First-principles data

At the GGA-PBEsol level, C (space group Fd-3m, #227) shows a Poisson's ratio (Hill average) of 0.077, a Vickers hardness (empirical estimate) of 79.92 GPa, a longitudinal speed of sound in a polycrystal of 18.03 km/s, a transverse speed of sound in a polycrystal of 12.20 km/s and an elastic Debye temperature of 2230 K. In the lab, it shows a Poisson's ratio of 0.07 (diamond, indenter), a Vickers hardness of 100 GPa (diamond, nominal value), a longitudinal speed of sound of 18000 m/s (diamond), a transverse speed of sound of 12.8 km/s (diamond) and a Debye temperature of 1860 K (diamond, approximate).

According to GGA-PBEsol, rock-salt CaS (space group Fm-3m) (+1.5% biaxial strain in the (001) plane) has a Poisson's ratio (Hill average) of 0.211, a longitudinal speed of sound in a polycrystal of 6.440 km/s, a transverse speed of sound in a polycrystal of 3.898 km/s and an elastic Debye temperature of 451.8 K.

According to GGA-PBEsol, rock-salt PbSe (space group Fm-3m, #225) has a Poisson's ratio (Hill average) of 0.263, a longitudinal speed of sound in a polycrystal of 3.361 km/s, a transverse speed of sound in a polycrystal of 1.905 km/s and an elastic Debye temperature of 206.7 K. As measured, it has a Poisson's ratio of 0.28, a longitudinal speed of sound of 3220 m/s (NaCl type), a transverse speed of sound of 1760 m/s (NaCl type) and a Debye temperature of 156 K (0 K).

At the GGA-PBEsol level, NbO (space group Pm-3m) (at 6 GPa) shows a Poisson's ratio (Hill average) of 0.262, a longitudinal speed of sound in a polycrystal of 8.228 km/s, a transverse speed of sound in a polycrystal of 4.672 km/s and an elastic Debye temperature of 675.8 K. In the lab, NbO (ordered defect NaCl, Pm-3m) at ambient pressure shows a Debye temperature of 657 K (calorimetric, extrapolated to 0 K).

According to GGA-PBEsol, zinc-blende GaP has a Poisson's ratio (Hill average) of 0.240, a longitudinal speed of sound in a polycrystal of 6.114 km/s, a transverse speed of sound in a polycrystal of 3.574 km/s and an elastic Debye temperature of 434.1 K. Measurements on it find a Poisson's ratio of 0.31 (single crystal), a longitudinal speed of sound of 6.32 km/s (298 K), a transverse speed of sound of 3.75 km/s and a Debye temperature of 446 K (sphalerite).

According to GGA-PBEsol, CsCl-type RuAl has a Poisson's ratio (Hill average) of 0.279, a longitudinal speed of sound in a polycrystal of 6.808 km/s, a transverse speed of sound in a polycrystal of 3.771 km/s and an elastic Debye temperature of 529.5 K. When it is measured, the Poisson's ratio is 0.28 (polycrystal, experimental column of Table 8).

According to GGA-PBEsol, B1 BaO (P = 3 GPa) has a Poisson's ratio (Hill average) of 0.311, a longitudinal speed of sound in a polycrystal of 4.767 km/s, a transverse speed of sound in a polycrystal of 2.499 km/s and an elastic Debye temperature of 306.8 K. In the lab, BaO (rock salt, Fm-3m) at ambient pressure shows a Poisson's ratio of 0.297 (298 K, adiabatic, Hill average of single-crystal constants, ultrasonic pulse), a longitudinal speed of sound of 4.528 km/s (296 K, adiabatic, Hill average of single-crystal constants, ultrasonic pulse), a transverse speed of sound of 2.476 km/s (296 K, adiabatic, Hill average of single-crystal constants, ultrasonic pulse) and a Debye temperature of 296.4 K (280 K, from elastic constants, Hill average of single-crystal constants).

According to DFT-LDA, B1 MgSe has a Poisson's ratio (Hill average) of 0.222, a longitudinal speed of sound in a polycrystal of 5.505 km/s, a transverse speed of sound in a polycrystal of 3.290 km/s and an elastic Debye temperature of 402.0 K.